First-principles data

| Formula | Symmetry | Case | Theory | Remark | Ionization energy [eV] | experimental value |
|---|---|---|---|---|---|---|
| GeSb<sub>2</sub>Te<sub>4</sub> (GST124) | R3m | ultrathin sheet, 2 monolayers | LAK | doubtful | 4.04 | - |
| w-boron nitride(11-20) surface | P6<sub>3</sub>mc | t<sub>film</sub> = 6.4 Å | HSE03 | - | 7.19 | - |
| 3R-MoS2 | R3m | sheet, 4 layers | GGA-PBE | doubtful | 5.08 | MoS2 (2H monolayer, P63/mmc): ionisation energy = 6.02 eV (monolayer, UPS) |
| hexagonal lanthanum oxide(0001) surface | - | t<sub>film</sub> = 12.1 Å | vdW-DF2 | - | 5.82 | - |
| low quartz (silica) | - | (0001) slab, t<sub>film</sub> = 7.3 Å | HSE06@PBE | - | 9.80 | SiO2 (amorphous): ionisation energy = 9.4 eV |
| Sn<sub>3</sub>S<sub>3</sub>Te<sub>2</sub>Se | - | ultrathin sheet | HSE03 | doubtful | 6.12 | - |
| 2H-zinc selenide(10-10) surface | - | t<sub>film</sub> = 14.0 Å | GGA-PBEsol | - | 5.76 | ZnSe (F-43m): ionisation energy = 6.82 eV (vacuum-cleaved surface) |
| LuTaO4 | P2/c | (001) surface, 7.9 Å film | PBE+rVV10L | - | 6.33 | - |
| chalcopyrite zinc tin arsenide(110) surface | - | t<sub>film</sub> = 10.3 Å | r²SCAN | - | 5.09 | - |
| beta-silicon nitride(0001) surface | - | t<sub>film</sub> = 7.3 Å | PW91 | - | 5.84 | - |
| Sb<sub>2</sub>SeTe<sub>2</sub> | R3m | ultrathin sheet, 1 layer thick | HSE | doubtful | 5.18 | - |
| CdZnS2 | P3m1 | (11-20) surface, 7.9 Å film | GGA-PBEsol | - | 6.14 | - |
| WS<sub>2</sub> (tungsten disulfide) | P6<sub>3</sub>/mmc | ultrathin sheet, 5 monolayers | GGA-PBE | - | 4.93 | WS2 (R3m): ionisation energy = 5.74 eV (film, 1 layer) |
| orthorhombic magnesium silicon nitride(010) surface | Pna2<sub>1</sub> | t<sub>film</sub> = 9.7 Å | DFT-LDA | - | 5.61 | - |
| HgS (mercury sulfide) | P6<sub>3</sub>mc | (10-10) slab, t<sub>film</sub> = 3.6 Å | GGA-PBEsol | - | 5.08 | HgS (phase not stated): ionisation energy = 5.9 eV (photoelectric threshold) |
| KNa<sub>2</sub>SbS<sub>4</sub>(001) surface | I-42m | t<sub>film</sub> = 11.7 Å | GGA-PBEsol | - | 6.12 | - |